At the SevenNet-l3i5 (machine-learned potential) level, the tungsten titanium tantalum carbide W$_2$TiTa$_2$C$_5$ (R3m) (remark: without LO-TO splitting) shows a highest optical phonon frequency at Γ of 676 cm^-1.
At the PBEsol+DMFT level, Ni$_2$InSn$_3$ intermetallic (P-4m2) shows a largest long-lived d-shell local moment in the paramagnetic state of 0.045 μB, a largest instantaneous d-shell magnetic moment of 0.949 μB and a mass enhancement factor of 1.118.
According to TPSS, Y3Tl (Pm-3m) (+0.75% biaxial strain in the (111) plane) has an average DOS within approximately ±0.2 eV of the Fermi level of 1.499 states/eV per atom, a mean Fermi speed of 2.273 10⁵ m/s, a strain energy of 0.998 meV/atom and an avg. in-plane stress (+ = tension) of 0.740 GPa.
According to r²SCAN, In$_2$Ga$_3$P$_4$Sb (Cm) has a ρ of 4.761 g/cm3, a mean NN distance of 2.427 Å, a lattice parameter a of 13.40 Å, a lattice parameter b of 4.075 Å, a lattice parameter c of 9.982 Å and a lattice angle β of the conventional cell of 118.9 deg.
According to GGA-PBEsol, the cobalt iron nitride CoFe$_3$N$_4$ (Amm2) has a mean atomic volume of 9.2 Å^3/atom.
At the LDA level, Sr$_2$Pd$_4$As$_3$Bi (P-4m2) (remark: doubtful: it includes the strain energy of another functional's geometry) shows a formation energy per atom of -0.71 eV atom⁻¹.
At the Stillinger-Weber (force field) level, hexagonal CdS (+2% biaxial strain in the (10-10) plane) shows a strain energy of 8.014 meV/atom and an avg. in-plane stress (+ = tension) of 2.522 GPa.
At the r²SCAN level, CaZnPH (P63mc) shows a formation energy per atom of -0.83 eV atom⁻¹.
According to N12, Zn$_4$S$_3$Se (P-4m2) has an arithmetic mean of the Voigt and Reuss shear moduli of 34.34 GPa, a polycrystalline Young's modulus (Hill) of 89.39 GPa, a stiffness matrix element C11 of 130.3 GPa, a stiffness matrix element C12 of 34.28 GPa and a stiffness matrix element C13 of 61.02 GPa.
At the r²SCAN level, WNb$_4$ intermetallic (C2/m) shows a ρ of 10.56 g/cm3, a mean NN distance of 2.795 Å, a lattice parameter a of 13.47 Å, a lattice parameter b of 4.638 Å, a lattice parameter c of 2.821 Å and a lattice angle β of the conventional cell of 97.75 deg.
According to BEEF-vdW, the tantalum selenide TaSe$_2$ (R3m) (at 6 GPa) has a stiffness matrix element C13 of 30.27 GPa, a stiffness matrix element C33 of 112.3 GPa, a stiffness matrix element C44 of 24.90 GPa and a VRH Poisson's ratio of 0.275.
At the HSE06 level, Cu$_7$In intermetallic (Fm-3m) shows a formation energy per atom of 0.00 eV atom⁻¹.
According to SOGGA, Nb$_5$Ni intermetallic (Cmmm) (-2% uniaxial strain along [001]) has an average DOS within approximately ±0.2 eV of the Fermi level of 1.026 states/eV per atom.
At the GGA-PBEsol level, MgZnPb2P4O16 (C2/m) shows a reciprocal of the direction-averaged inverse hole effective mass of 1.940 m₀.
In experiments on unstrained PbO (P4/nmm), the smallest direct gap is 2.84 eV (300 K, optical absorption). At the r²SCAN+rVV10 level, orthorhombic PbO (-1% uniaxial strain along [010]) shows a calculated minimum direct band gap of 2.640 eV.
At the N12-SX level, Yb$_2$O$_2$S (P-3m1) (at 3 GPa) (remark: doubtful) shows an electron band mass of 0.64 m₀.
At the GGA-PBEsol level, Ag5Ga4 (I4/mmm) shows a ρ of 9.116 g/cm3, a mean NN distance of 2.822 Å, a lattice parameter a of 8.742 Å, a lattice parameter c of 3.900 Å and an average Ga-site bond length (12 nearest neighbors) of 2.857 Å.
According to GGA-PBEsol, the copper germanide Cu$_6$Ge (R-3m) (at 4 GPa) has a mean atomic volume of 11.6 Å^3/atom.
According to HSE06+D3(BJ), C$_7$H$_{11}$NO$_5$ (P-1) (-1% uniaxial strain along [010]) (remark: doubtful) has an electron band mass of 6.41 m₀.
At the rSCAN level, SbF$_3$ (P6$_3$/mmc) shows an electron band mass of 4.79 m₀.
At the r²SCAN level, SrLaVO4 (Cmmm) shows a mean atomic volume of 13.5 Å^3/atom.
At the r²SCAN level, the ruthenium germanide Ru$_5$Ge (Cmmm) shows an average DOS within approximately ±0.2 eV of the Fermi level of 1.015 states/eV per atom.
At the HSE06 level, HgZn$_5$S$_5$Se (P3m1) (-2.4% uniaxial strain along [0001]) shows an optical absorption threshold at 10 per micron of 4.117 eV, a reflectance at 589 nm of 17.68 %, an index of refraction at 589 nm of 2.451, a k at 589 nm of 0.004, an index of refraction at 193 nm of 2.802 and a k at 193 nm of 1.287.
According to HSE06, LuAgCuAl intermetallic (F-43m) has a calculated E$_{gap}$ of 0.00 eV.
According to SevenNet-l3i5 (machine-learned potential), TaCoNi$_2$ intermetallic (Pmmn) has a bulk elastic modulus of 202 GPa.
In experiments on SrCuO2 (Cmcm), the optical gap is 1.42 eV (roughly, for light polarised along the Cu–O chains, at 300 K, by optical absorption and photoreflectance, on a single crystal). At the HSE06 level, orthorhombic SrCuO$_2$ (+2% uniaxial strain along [010], other dimensions held) (remark: doubtful) shows a calculated E$_{gap}$ of 0.43 eV.
At the DD-r²SCANH level, Al2Si2O7 (P21/m) shows a calculated minimum direct band gap of 8.347 eV.
When GeBi2Te4 (R-3m) is measured, the highest zone-centre phonon is 159.8 cm⁻¹ (single crystal, 4 K, Raman scattering). According to PET-OMAD-S (machine-learned potential), GeBi2Te4 (I-4m2) (remark: without LO-TO splitting) has a highest optical phonon frequency at Γ of 109 cm^-1.
At the HISS level, pyrite PtN$_2$ (-0.8% biaxial strain in the (001) plane) (remark: doubtful) shows a reciprocal of the direction-averaged inverse hole effective mass of 0.302 m₀.
At the r²SCAN level, Cu$_2$CaGeTe$_4$ (I-4) shows a mean atomic volume of 30.8 Å^3/atom.
According to r²SCAN, YCu$_2$AlGa intermetallic (I4mm) (at 15 GPa) has a mean atomic volume of 15.2 Å^3/atom.
According to OFR2, Fe$_7$Co$_5$PtNi intermetallic (P4mm) (at 20 GPa) has an average DOS within approximately ±0.4 eV of the Fermi level of 0.812 states/eV per atom, a spin polarisation near the Fermi level of -63.82 % and a largest atomic spin magnetic moment of 2.828 μB.